2H-AgCoO2 (P63/mmc) | r2SCAN+U | calculated electronic band gap 1.74 eV
Tl2SbAsO6 (P-31c) | HSE06 hybrid DFT | calculated electronic band gap 3.55 eV
BaRu2P2 (I4/mmm) | DFT (PBE) | calculated electronic band gap 0.00 eV
Ag2PdCl4 (C2/m) | HSEsol | calculated electronic band gap 1.94 eV
CsPbI3 (Fddd) | HSE06 hybrid DFT | calculated electronic band gap 3.68 eV
KVO3 (Pnma) | HSE06 hybrid DFT | calculated electronic band gap 4.67 eV [experiment: KVO3 (Pbcm): band gap = 3.1 eV (powder, 295 K, diffuse reflectance)]
EuPt2 (P63/mmc) | r2SCAN meta-GGA | calculated electronic band gap 0.00 eV
Ca3Mn2Bi2Te2 (R-3m) | HSE06 hybrid DFT | calculated electronic band gap 0.94 eV
Se (C2/m) | HSE06 hybrid DFT | calculated electronic band gap 0.90 eV [experiment: Se (trigonal): band gap = 1.8 eV (300 K, direct)]
Sr2HfGeO6 (R-3) | r2SCAN meta-GGA | calculated electronic band gap 5.35 eV
HgB2S4 (P-1) | HSE06 hybrid DFT | calculated electronic band gap 3.65 eV
Ba3Tm2O6 (Cmcm) | HSE06 hybrid DFT (remark: 4f levels left out) | calculated electronic band gap 3.91 eV
Li2GaCrO4 (P2/c) | r2SCAN+U | calculated electronic band gap 3.83 eV
KPb2I5 (I4/mcm) | r2SCAN+rVV10 | calculated electronic band gap 2.21 eV
CsNa2Br3 (Immm) | HSE06 hybrid DFT | calculated electronic band gap 5.25 eV
YTiO2N (P212121) | HSE06+D3 | calculated electronic band gap 2.98 eV
Ba2MnVO6 (I4/mmm) | r2SCAN+U | calculated electronic band gap 0.73 eV
AuInSe2 (I-42d) | HSE06 hybrid DFT | calculated electronic band gap 0.00 eV
Rb2Te3 (Pmmn) | HSE06 hybrid DFT | calculated electronic band gap 1.46 eV
LiCdRe3N6 (R3) | HSE06 hybrid DFT | calculated electronic band gap 1.04 eV
Sr5As3H (P63/mcm) | HSE06 hybrid DFT | calculated electronic band gap 1.25 eV
Be7SiN6 (Pm) | DFT (PBE) | calculated electronic band gap 4.08 eV
Ba2Fe4AsP3 (Amm2) | r2SCAN meta-GGA | calculated electronic band gap 0.00 eV
Na4GeO4 (P-421c) | r2SCAN meta-GGA | calculated electronic band gap 3.61 eV
Na2FeGeS4 (I-42m) | HSE06 hybrid DFT | calculated electronic band gap 2.82 eV
Zn3FeSe3S (Pmm2) | HSE06 hybrid DFT | calculated electronic band gap 2.46 eV
Pb2BiSbO6 (R3) | DD-r2SCANH with spin-orbit coupling | calculated electronic band gap 3.21 eV
Li5AuO4 (C2/m) | DFT (PBE) | calculated electronic band gap 1.94 eV
LaNi2Si2 (I4/mmm) | r2SCAN meta-GGA | calculated electronic band gap 0.00 eV
CsNb3O6 (P-62m) | r2SCAN meta-GGA | calculated electronic band gap 0.00 eV
Li2NdTe2 (P-3m1) | DFT (PBEsol) (remark: 4f levels left out) | calculated electronic band gap 0.00 eV
Tl2WO4 (I-42d) | DFT (PBE) | calculated electronic band gap 3.54 eV